DFT results

Task: estimate the WC result for normal spinel Mg<sub>2</sub>SnO<sub>4</sub> (Fd-3m, #227) (remark: without LO-TO splitting).
Answer: highest Γ-point phonon frequency 685 cm^-1

Task: estimate the PET-MAD-S 1.6 (machine-learned potential) result for Ga<sub>2</sub>ScIn<sub>3</sub>N<sub>6</sub> (C2, #5) (remark: without LO-TO splitting).
Answer: highest Γ-point phonon frequency 648 cm^-1

Q: What does PBE+D3 give for trigonal Se (under 2 GPa pressure) (remark: without LO-TO splitting)?
A: The highest Γ-point phonon frequency is 202 cm^-1.
As measured, Se (trigonal, P3121) at ambient pressure has a highest zone-centre phonon of 237 cm⁻¹ (A1 Raman).

Q: What does PBE+D3(BJ) give for Al<sub>2</sub>SeS (R3m, #160) (remark: without LO-TO splitting)?
A: The highest Γ-point phonon frequency is 478 cm^-1.

Q: What does PET-MAD-S 1.6 (machine-learned potential) give for Cs<sub>2</sub>BiSbTe<sub>4</sub> (C2/m, #12) (remark: without LO-TO splitting)?
A: The highest Γ-point phonon frequency is 129 cm^-1.

Task: estimate the SevenNet-0 (machine-learned potential) result for PbCuOS (Pmmm, #47) (remark: without LO-TO splitting).
Answer: highest Γ-point phonon frequency 371 cm^-1

Q: What does SevenNet-l3i5+D3(BJ) (machine-learned potential) give for Sr<sub>2</sub>ScNbO<sub>6</sub> (C2/c, #15) (remark: without LO-TO splitting)?
A: The highest Γ-point phonon frequency is 799 cm^-1.

Task: estimate the MACE-MPA-0 (machine-learned potential) result for Ge<sub>2</sub>SSe (R-3m, #166) (remark: without LO-TO splitting).
Answer: highest Γ-point phonon frequency 195 cm^-1

Q: What does SevenNet-0 (machine-learned potential) give for Hf2Ta5C7 (I4/mmm) (remark: without LO-TO splitting)?
A: The highest Γ-point phonon frequency is 621 cm^-1.

Task: estimate the DFT (PBE) result for Cd2AgAl (F-43m) (remark: without LO-TO splitting).
Answer: highest Γ-point phonon frequency 137 cm^-1

Q: What does PET-OMAD-S (machine-learned potential) give for Sb<sub>2</sub>B<sub>3</sub>N<sub>5</sub> (R3m, #160) (remark: without LO-TO splitting)?
A: The highest Γ-point phonon frequency is 1142 cm^-1.

Task: estimate the PET-OMat-S (machine-learned potential) result for PdP<sub>2</sub> (C2/c, #15) ((001) in-plane biaxial strain of +1.5%) (remark: without LO-TO splitting).
Answer: highest Γ-point phonon frequency 435 cm^-1

Task: estimate the SevenNet-l3i5 (machine-learned potential) result for half-Heusler MnPdSb (remark: without LO-TO splitting).
Answer: highest Γ-point phonon frequency 143 cm^-1

Q: What does vdW-DF-cx give for CaAuAs (P6<sub>3</sub>/mmc, #194) ((10-10) in-plane biaxial strain of +1%) (remark: without LO-TO splitting)?
A: The highest Γ-point phonon frequency is 221 cm^-1.

Q: What does GFN1-xTB (tight binding) give for TiS<sub>2</sub> (P-3m1, #164) (remark: doubtful: it relaxed to a cell whose proportions differ from the given one's by over 8%; without LO-TO splitting)?
A: The highest Γ-point phonon frequency is 312 cm^-1.

Task: estimate the r2SCAN meta-GGA result for MnSe (P6<sub>3</sub>/mmc, #194) (remark: without LO-TO splitting).
Answer: highest Γ-point phonon frequency 218 cm^-1

Task: estimate the DFT (PBEsol) result for ZnAl<sub>2</sub>O<sub>4</sub> (Fd-3m, #227) (in the ZnGa<sub>2</sub>O<sub>4</sub> lattice) (remark: without LO-TO splitting).
Answer: highest Γ-point phonon frequency 668 cm^-1
Experimentally, unstrained ZnAl2O4 (Fd-3m) has a highest zone-centre phonon of 758 cm⁻¹ (single crystal, Raman).

Task: estimate the GFN1-xTB (tight binding) result for Al<sub>5</sub>P<sub>2</sub>As<sub>2</sub>Sb (I-4m2, #119) (remark: without LO-TO splitting).
Answer: highest Γ-point phonon frequency 425 cm^-1

Task: estimate the PET-MAD-S 1.6 (machine-learned potential) result for LaSc<sub>2</sub>AlN<sub>4</sub> (I-4m2, #119) (remark: without LO-TO splitting).
Answer: highest Γ-point phonon frequency 633 cm^-1

Q: What does DFT (PBE) give for Cd<sub>2</sub>SeS (Pmn2<sub>1</sub>, #31) ((001) in-plane biaxial strain of +0.5%) (remark: without LO-TO splitting)?
A: The highest Γ-point phonon frequency is 261 cm^-1.

Task: estimate the DFT (PBE) result for AlGaAs<sub>2</sub> (P-4m2, #115) (in the AlGaP<sub>2</sub> lattice) (remark: without LO-TO splitting).
Answer: highest Γ-point phonon frequency 408 cm^-1

Task: estimate the DFT (PBEsol) result for Pt<sub>2</sub>AgZn (Pmmm, #47) ((100) in-plane biaxial strain of -1%) (remark: without LO-TO splitting).
Answer: highest Γ-point phonon frequency 208 cm^-1

Task: estimate the DFT (PBE) result for SnGe (F-43m) (remark: without LO-TO splitting).
Answer: highest Γ-point phonon frequency 219 cm^-1

Q: What does DFT (PBEsol) give for CdZnSe<sub>2</sub> (R3m, #160) (in the CdZnS<sub>2</sub> lattice) (remark: without LO-TO splitting)?
A: The highest Γ-point phonon frequency is 264 cm^-1.